First-principles data

At the PW91 level, TaNbCN (space group P3m1) shows a density of states within about 0.2 eV of the Fermi energy of 0.512 states/eV per atom and a ⟨vF⟩ of 3.761 10⁵ m/s.
At the PBE level, orthorhombic NiGe (+1.6% biaxial strain parallel to (001)) shows a density of states within about 0.2 eV of the Fermi energy of 0.285 states/eV per atom, a ΔE vs. the undeformed cell of 4.462 meV atom⁻¹ and a mean in-plane normal stress in the tension-positive convention of 3.275 GPa.
According to LDA, 3C-Ag (remark: doubtful) has a density of states within about 0.2 eV of the Fermi energy of 0.257 states/eV per atom, a ⟨vF⟩ of 14.31 10⁵ m/s and an energy relative to the P63/mmc phase of -2.27 meV atom⁻¹.
According to revPBE, manganese selenide (MnSe) (space group P6_3/mmc) (remark: not the ground state) has a density of states within about 0.2 eV of the Fermi energy of 0.609 states/eV per atom, a ⟨vF⟩ of 3.397 10⁵ m/s, a spin polarization near the Fermi level of 17.54 % and a maximum local spin moment of 4.221 Bohr magnetons.
According to PBE, Bi2FeAlO6 (space group P4/mmm) (at 8 GPa) has a density of states within about 0.2 eV of the Fermi energy of 0.301 states/eV per atom and a spin polarization near the Fermi level of -57.44 %.
In experiments on HfTaC2 (alloy, Fm-3m), the Young's modulus is 559.3 GPa. At the optB88-vdW level, hafnium tantalum carbide (HfTaC2) (space group P4/mmm) shows a density of states within about 0.2 eV of the Fermi energy of 0.267 states/eV per atom, a ⟨vF⟩ of 8.027 10⁵ m/s, a Hill shear modulus of 214.5 GPa, a Hill-averaged Young's modulus of 513.7 GPa, a second-order elastic constant C11 of 553.2 GPa and a second-order elastic constant C12 of 178.4 GPa.
At the r2SCAN level, bismuth nickel oxide (BiNiO3) (space group R3c) (+1.6% biaxial strain parallel to (0001)) shows a density of states within about 0.2 eV of the Fermi energy of 0.420 states/eV per atom.
At the LAK level, PtPdGeSi (space group Pmn2_1) (keeping the PtNiGeSi lattice) shows a density of states within about 0.2 eV of the Fermi energy of 0.195 states/eV per atom.
According to optB86b-vdW, WP2 (space group Cmc21) has a density of states within about 0.2 eV of the Fermi energy of 0.181 states/eV per atom.
At the RPBE level, B2 FeSi (remark: doubtful) shows a density of states within about 0.2 eV of the Fermi energy of 0.203 states/eV per atom.
According to PBE, niobium tantalum carbide (NbTaC2) (space group R-3m) has a density of states within about 0.2 eV of the Fermi energy of 0.359 states/eV per atom.
According to PBE, PtPdNi2Si4 (space group Pm) (-1.2% biaxial strain in the (001) plane) has a density of states within about 0.2 eV of the Fermi energy of 0.290 states/eV per atom, a ΔE vs. the undeformed cell of 3.267 meV atom⁻¹ and a mean in-plane normal stress in the tension-positive convention of -3.149 GPa.
At the WC level, zirconium vanadium nitride (ZrVN2) (space group R-3m) (keeping the ZrTiN2 lattice) shows a density of states within about 0.2 eV of the Fermi energy of 0.524 states/eV per atom and a ⟨vF⟩ of 4.426 10⁵ m/s.
At the PBE+D3(BJ) level, Hf2S2SeTe (space group P3m1) shows a density of states within about 0.2 eV of the Fermi energy of 0.412 states/eV per atom.
According to optB86b-vdW, hafnium titanium germanide (HfTiGe2) (space group Cmmm) has a density of states within about 0.2 eV of the Fermi energy of 0.471 states/eV per atom.
At the PBEsol level, yttrium scandium telluride (YScTe2) (space group R-3m) shows a density of states within about 0.2 eV of the Fermi energy of 0.663 states/eV per atom and a ⟨vF⟩ of 5.502 10⁵ m/s.
When unstrained PtFe3 (Cu3Au type, Pm-3m) is measured, the ordered moment is 2.7 μB (for Fe, 4.2 K, atomically ordered). At the LAK level, PtFe3 intermetallic (space group P4/mmm) (keeping the MnFe3 lattice) shows a density of states within about 0.2 eV of the Fermi energy of 0.579 states/eV per atom, a ⟨vF⟩ of 3.777 10⁵ m/s, a spin polarization near the Fermi level of -62.81 % and a maximum local spin moment of 2.966 Bohr magnetons.
According to LDA, SbVS4 (space group P-6m2) has a density of states within about 0.2 eV of the Fermi energy of 0.631 states/eV per atom, a spin polarization near the Fermi level of -26.86 % and a maximum local spin moment of 0.725 Bohr magnetons.
According to optB88-vdW, SnSiGe2 (space group Fmm2) (+3% (001) biaxial strain, out-of-plane dimension fixed) has a density of states within about 0.2 eV of the Fermi energy of 0.085 states/eV per atom, a ΔE vs. the undeformed cell of 16.74 meV atom⁻¹ and a mean in-plane normal stress in the tension-positive convention of 2.939 GPa.
According to LAK, nickel silicide (NiSi2) (space group Fm-3m) (uniaxially strained by -2.4% along [001]) has a density of states within about 0.2 eV of the Fermi energy of 0.269 states/eV per atom, a ⟨vF⟩ of 6.602 10⁵ m/s, a ΔE vs. the undeformed cell of 1.950 meV atom⁻¹ and a uniaxial stress (tension positive) of -2.079 GPa.
At the PBE+D3(BJ) level, AuInAsCl (space group Pmn2_1) (keeping the AuInPCl lattice) (remark: doubtful) shows a density of states within about 0.2 eV of the Fermi energy of 0.179 states/eV per atom.
According to PBEsol, Cd2SeTe (space group R-3m) (+4.5% shear deformation between [1-100] and [0001]) has a density of states within about 0.2 eV of the Fermi energy of 0.325 states/eV per atom, a ⟨vF⟩ of 4.647 10⁵ m/s, a ΔE vs. the undeformed cell of 5.337 meV atom⁻¹ and a shearing stress of 1.529 GPa.
According to r2SCAN, ReMoS2Te2 (space group P3m1) (+2% biaxial strain parallel to (0001)) has a density of states within about 0.2 eV of the Fermi energy of 0.483 states/eV per atom.
According to SCAN, NbMo (space group Cmmm) (+3.6% shear strain between [010] and [001]) has a density of states within about 0.2 eV of the Fermi energy of 0.606 states/eV per atom, a ⟨vF⟩ of 7.714 10⁵ m/s, a ΔE vs. the undeformed cell of 8.536 meV atom⁻¹ and a shearing stress of 4.415 GPa.